Calculated properties

We ran DFT-r2SCAN on rock-salt yttrium antimonide (No. 225) and found that its cell length a is 6.209 Å, its D_calc is 5.845 g cm⁻³, its average distance from each atom to its closest neighbor is 3.105 Å and its mean nearest-neighbour (NN) distance of antimony for a coordination number of 6 is 3.105 Å. Experimentally, it has a = 6.165 Å (diffraction) and a density of 5.97 g/cm³ (cubic).